First-principles data

Ba4Bi2PN [Amm2]
functional: DFT-PBE
remark: doubtful
density of states within about 0.2 eV of the Fermi level: 0.430 states/eV per atom

fluorite titanium dioxide [Fm-3m]
functional: DFT-PBE
formation energy: -2.76 eV/atom
expt.: TiO2 (tetragonal (γ)): formation enthalpy -944 kJ/mol (298 K)

zinc-blende SiSn
functional: DFT-PBEsol
bulk modulus: 61 GPa

MnIrAl2 [P4/mmm], on the lattice of MnNiAl2
functional: DFT-PBEsol
net magnetic moment: 0.37 μB/atom

zirconium titanium selenide ZrTiSe4 [P2/m], +3% biaxial strain parallel to (100)
functional: PBE+D3(BJ)
volume: 23.4 Å³/atom
expt.: unstrained ZrTiSe4 (P2/m): volume 23.13 Å³/atom (diffraction)

Li2ScTaCo4 [R-3m]
functional: MACE-MPA-0 (machine-learned potential)
formation energy: -0.01 eV/atom

Li2InAl intermetallic [Fm-3m], at the lattice parameters of Li2AgAl
functional: DFT-PBE
mean distance to the nearest neighbour: 2.723 Å
mean distance from the In site to its 8 nearest neighbours: 2.723 Å

BaCeO2F2 [R3m], +0.5% biaxial strain parallel to (10-10)
functional: DFT-PBE
lattice constant c: 20.97 Å
density: 5.658 g/cm³
mean distance to the nearest neighbour: 2.353 Å
shortest distance from O to its first shell of neighbours: 2.062 Å
longest distance from O to its first shell of neighbours: 2.921 Å
strain normal to the (10-10) plane: -0.612 %

SrMg2PAs [P4mm]
functional: DFT (r2SCAN)
formation energy: -1.02 eV/atom

LuTe3, sheet
functional: DFT-PBEsol
remark: doubtful
work function: 5.15 eV

Si2GeSn [P3m1], -1.5% strain applied along the [11-20] axis
functional: GFN1-xTB (tight binding)
volume: 24.6 Å³/atom

ZnPbSeTe [P3m1], at the lattice parameters of ZnHgSeTe
functional: DFT (r2SCAN)
calculated smallest direct gap: 0.666 eV

SnScSbTe4, sheet
functional: DFT (r2SCAN)
remark: doubtful
electron affinity: 3.70 eV

Ge2S3Se [P3m1]
functional: DFT (LDA)
density of states within about 0.4 eV of the Fermi level: 0.178 states/eV per atom

γ′-tetracobalt nitride
functional: DFT-PBEsol
density of states within about 0.2 eV of the Fermi level: 1.340 states/eV per atom
spin polarisation near the Fermi level: -78.38 %
shear modulus (Hill average): 111.5 GPa
Young's modulus (Hill average): 291.6 GPa
elastic constant C11: 462.0 GPa
elastic constant C12: 148.4 GPa

copper indium oxide (CuInO2) [P3m1]
functional: DFT-PBEsol
volume: 13.6 Å³/atom
expt.: CuInO2 (R-3m): volume 13.60 Å³/atom (diffraction)